Calculated properties

According to HSE06@PBE, Cd2PbSnTe8Zn4 (Pm) (biaxially strained by +1.2% in the (010) plane) has a computed bandgap of 1.35 eV. According to SevenNet-l3i5 (machine-learned potential), Ge2O6TiZr (P4/mmm) has a volume per atom of 13.1 Å^3/atom. According to PET-MAD-S 1.6 (machine-learned potential), Ge3Si (P3m1) has a volume per atom of 22.1 Å^3/atom. At the rigid-ion Morse (force field) level, corundum-type Cr2O3 (biaxially strained by +1% in the (10-10) plane) shows a volume per atom of 9.9 Å^3/atom. Experiment gives unstrained Cr2O3 (R-3c) a volume of 9.64 Å³/atom (diffraction). According to DFT-PBE, AlAs4GaIn2 (Cm) (+4.5% shear deformation between [100] and [010]) has a strain-induced change in total energy of 4.097 meV per atom and a shear component of the stress tensor of 1.104 GPa. According to PET-OMat-S (machine-learned potential), AsGaInSb (Pmm2) has a volume per atom of 29.9 Å^3/atom. At the RPBE level, O2Si (C2) (external pressure of 10 GPa) shows a computed minimum direct energy gap of 6.110 eV. When O2Si (P42/mnm) at ambient pressure is measured, the optical gap is 8.75 eV (single crystal, 290 K, optical absorption threshold). According to PET-MAD-S 1.6 (machine-learned potential), N2NbTa (C2) has a volume per atom of 11.5 Å^3/atom. According to DFT-PBE, Si2Sr (P-3m1) (keeping the CaSi2 lattice) has an average nearest-neighbour interatomic distance of 2.603 Å and a Sr-site bond length averaged over the 6 nearest neighbours of 3.073 Å. According to DFT-HSE06, BaO3Ti (Amm2) has a computed minimum direct energy gap of 3.933 eV. Measurements on BaO3Ti (P4mm) find a smallest direct gap of 3.05 eV (298 K, optical absorption). At the DFT-PBEsol level, CoCu2Ni2 (R-3m) (biaxially strained by -0.5% in the (0001) plane) shows a magnetization M of 0.52 μB/atom. According to PBE+D3(BJ), Hf2VSe3Te3 (P3m1) has an E_form of -0.85 eV atom⁻¹. According to PET-OMat-S (machine-learned potential), Au2CdPdZn4 (R-3m) has a volume per atom of 16.2 Å^3/atom. According to DFT-r2SCAN, GeSiTi (C2/c) (under uniaxial strain of +0.5% in the [100] direction) has a near-Fermi-level density of states (DOS, window half-width ≈ 0.2 eV) of 0.339 states/eV per atom. According to DFT-r2SCAN, AlN6Sc2Y3 (Cm) (biaxially strained by -0.8% in the (100) plane) has a distance from scandium to the furthest atom in its first coordination sphere of 2.450 Å and a lattice strain perpendicular to the (100) planes of 0.673 %. At the PBE+D3(BJ) level, BrCd2Cl3 (P3m1) shows a directional harmonic mean hole mass ⟨1/m_h*⟩⁻¹ of 1.079 m0, a G_H of 9.49 GPa, a polycrystalline Young's modulus (Hill) of 24.56 GPa, an elastic stiffness coefficient c11 of 52.67 GPa and an elastic stiffness coefficient c12 of 20.79 GPa. According to SCAN, Al2CuPtRu2 (P-4m2) has a magnetization M of 0.34 μB/atom. At the DFT-PBEsol level, TiMoN2 (P63/mmc) (at 4 GPa) shows a volume per atom of 9.5 Å^3/atom. At the DFT-r2SCAN level, tetragonal SrSnO3 (I4/mcm) (remark: doubtful: it includes the strain energy of another functional's geometry) shows an E_form of -2.50 eV atom⁻¹. According to RPBE+U, zincblende CuI (biaxially strained by -2% in the (111) plane) has a computed bandgap of 1.78 eV. As measured, unstrained CuI (γ, F-43m) has a band gap of 3.1 eV (direct). According to PBE+D3(BJ), Nb2S3Te (P-3m1) has a volume per atom of 20.3 Å^3/atom. According to MACE-MPA-0 (machine-learned potential), NiPSc (F-43m) (remark: without LO-TO splitting) has a highest Γ-point phonon frequency of 291 cm-1. At the mBJ level, Ge9Si (R3m) shows a computed bandgap of 0.92 eV. At the PBE+D3(BJ) level, NbNiS4 (P-6m2) (biaxially strained by +2.4% in the (0001) plane) shows a lattice strain perpendicular to the (0001) planes of -0.406 %.